V3B4 (Immm, No. 71) by DFT (PBEsol) => volume 8.3 Å³/atom [experiment: volume = 8.62 Å³/atom (295 K, diffraction)]
Ca2MnO3 (Immm, No. 71) by hybrid DFT (HSE06) => magnetic moment per atom 0.00 μ_B/atom